| Crystal | Space group | Case | Theory | Remark | Result | measured |
|---|---|---|---|---|---|---|
| CsNaI2 | P4/nmm | - | GGA-PBEsol | - | lowest optical phonon at the zone centre (negative if imaginary) 14.78 cm⁻¹; mean electronic relative permittivity 3.006; long-wavelength refractive index (mean over directions) 1.734; birefringence (extraordinary less ordinary index) -0.010 | - |
| Nb2CSi | P63/mmc | - | r²SCAN | - | volume 13.9 Å³/atom | - |
| CaCdSi | F-43m | - | HSE12s | - | volume 25.1 Å³/atom | - |
| hexagonal-diamond Ge | - | [11̄00] axis strained uniaxially by -1% | MACE-MPA-0 (machine-learned potential) | - | volume 23.4 Å³/atom | unstrained Ge (Fd-3m): volume 22.63 Å³/atom (298 K, diffraction) |
| Zr₂CrMn₂Fe | C2/m, no. 12 | - | GGA-PBEsol | doubtful | magnetic moment 0.44 μB/atom | - |
| Mg₄ZnCdSe₆ | C2/m, no. 12 | - | r²SCAN | without LO-TO splitting | highest zone-center phonon 322 cm-1 | - |
| SnHfSiGeO₇ | P1, no. 1 | [001] axis strained uniaxially by -1.2% | HSE06 | - | calculated smallest direct gap 4.181 eV | - |
| HfTa₂Nb₃C₆ | P4mm, no. 99 | - | SCAN+rVV10 | doubtful: it includes the strain energy of another functional's geometry | formation energy -0.73 eV/atom | - |
| Hf₂SnSTe₃Se₂ | P1, no. 1 | - | rVV10 | - | calculated band gap 0.00 eV | - |
| CoPd₃ | P4/mmm, no. 123 | under biaxial strain of +1% in the (001) plane | SOGGA | doubtful | energy relative to the unstrained cell 1.586 meV/atom | - |
| Hf₂CO | P4/nmm, no. 129 | - | HSE06 | - | lowest optical phonon at the zone centre (negative if imaginary) 81.08 cm⁻¹ | - |
| sulvanite-type Cu₃VTe₄ | - | - | GGA-PBEsol | - | bulk modulus 36 GPa | - |
| Ti₃Ni₂Ag₃ | P6̄2m, no. 189 | - | GGA-PBEsol | - | density of states within about 0.2 eV of the Fermi level 0.900 states/eV per atom; shear modulus (Hill average) 48.82 GPa; Young's modulus (Hill average) 131.7 GPa; elastic constant C11 229.8 GPa; elastic constant C12 110.6 GPa; elastic constant C13 117.6 GPa | - |
| LaCuO₂ | P6₃/mmc, no. 194 | under biaxial strain of +0.5% in the (0001) plane | GGA-PBEsol | - | volume 17.8 Å³/atom | unstrained LaCuO2 (R-3m): volume 18.10 Å³/atom (diffraction) |
| BeZn₄S₅ | I4̄m2, no. 119 | - | GGA-PBEsol | without LO-TO splitting | highest zone-center phonon 560 cm-1 | - |
| Al4Ga2Sb5As | R3 | - | GGA-PBEsol | - | volume 27.8 Å³/atom | - |
| PdGaO₂ | P6₃/mmc, no. 194 | - | optPBE-vdW | - | volume 11.8 Å³/atom | - |
| CaIr₂SiP | I4mm, no. 107 | lattice parameters set to CaCo₂SiP values | GGA-PBEsol | - | resistivity at 300 K 13.7 μΩ cm | - |
| CoPdAs | F-43m | - | GGA-PBEsol | - | lowest optical phonon at the zone centre (negative if imaginary) 201.0 cm⁻¹ | - |
| VPd | Pmma | +1.5% uniaxial strain along [100] | HSE12 | - | volume 13.8 Å³/atom | - |
| MgPb₂I₆ | C2/m, no. 12 | - | LDA | - | calculated smallest direct gap 2.508 eV | - |
| KZrAsO₅ | C2/c, no. 15 | - | r2SCAN+D3(BJ)-ATM | - | mean electronic relative permittivity 3.376; long-wavelength refractive index (mean over directions) 1.837 | - |
| Ti₂Ge | I4/mcm, no. 140 | - | LDA (VWN) | - | density of states within about 0.2 eV of the Fermi level 0.556 states/eV per atom | - |
| 4H-Ag | P6₃/mmc, no. 194 | - | r2SCAN-L | - | density of states within about 0.2 eV of the Fermi level 0.280 states/eV per atom; mean Fermi velocity 13.68 10⁵ m/s | - |
| TiN | - | - | r²SCAN | - | density of states within about 0.2 eV of the Fermi level 0.408 states/eV per atom; mean Fermi velocity 7.259 10⁵ m/s; Drude plasma energy (mean over directions) 7.861 eV; resistivity times mean free path, ρλ (mean over directions) 6.006 10⁻¹⁶ Ω m² | plasma energy 7 eV |
| MnC₂N₂SeS | Cm, no. 8 | - | vdW-DF2 | not the ground state | largest spin moment on one atom 4.303 μB | - |
| Ga₂AlSb₃ | C222₁, no. 20 | - | r²SCAN | without LO-TO splitting | highest zone-center phonon 318 cm-1 | - |
| HfTiBS | R3m, no. 160 | - | r²SCAN | - | resistivity from phonons at 300 K (in the basal plane) 25.79 μΩ cm; resistivity from phonons at 300 K (along c) 116.8 μΩ cm; electron-phonon coupling constant λ 0.411; electrons' mean free path at 300 K 4.542 nm | - |
| Ni₃Ga₂Zn | P3̄m1, no. 164 | - | r²SCAN | - | formation energy -0.35 eV/atom | - |
| B₃N₂P | Imm2, no. 44 | - | SOGGA11 | - | electron effective mass 0.25 m_e | - |
| Fe₂Co₂PtNi | P4/mmm, no. 123 | - | HSEsol | - | calculated band gap 0.00 eV | - |
| NaBiTi2O6 | R3 | - | SevenNet-0 (machine-learned potential) | - | volume 12.2 Å³/atom | - |